Computed values

* cubic ZrTe3O8 in Ia-3: BLYP formation energy -1.63 eV/atom
* hexagonal PrNi5 in P6/mmm: OFR2 formation energy -0.26 eV/atom; vs measured: formation enthalpy -161 kJ/mol, or -0.278 eV/atom (298 K, uses interpolated dissolution enthalpy for Pr, aluminium solution calorimetry)
* orthorhombic YTe3 in Cmcm: LDA formation energy -0.98 eV/atom
* cubic Cs2AgBiCl6: PBE0 formation energy -1.46 eV/atom
* SrMg3SiN4 in I41/a: PBEsol formation energy -1.09 eV/atom
* C15 YAl2: r2SCAN+D4 formation energy -0.58 eV/atom; vs measured: formation enthalpy -151 kJ/mol (298 K)
* orthorhombic Al2W3O12 in Pbcn: BLYP formation energy -2.65 eV/atom
* cubic Tl2O3 in Ia-3: r2SCAN0 formation energy -0.71 eV/atom; vs measured: formation enthalpy -411 kJ/mol (cubic, 298 K)
* monoclinic Tl3CuNb2Se12 in P21/c: r2SCAN0 formation energy -0.60 eV/atom
* orthorhombic Li2GeO3 in Cmc21: vdW-DF-cx formation energy -2.04 eV/atom
* triclinic NbBr5 in P-1: revTPSS (remark: it relaxed far from the starting structure) formation energy -0.90 eV/atom; vs measured: NbBr5 (phase not stated): formation enthalpy -556.1 kJ/mol, or -0.9606 eV/atom (298 K)
* 211 MAX phase Nb2AlC: vdW-DF2 formation energy -0.45 eV/atom
* B1 TiC: vdW-DF3-opt2 formation energy -0.94 eV/atom; vs measured: formation enthalpy -184 kJ/mol
* KSi2P3 in C2/c: PBEsol formation energy -0.36 eV/atom
* rhombohedral CdCl2 in R-3m: r2SCAN-L formation energy -1.33 eV/atom; vs measured: formation enthalpy -391.5 kJ/mol (298 K)
* monoclinic Ba2GaSe4 in P21/c: AM05 formation energy -1.44 eV/atom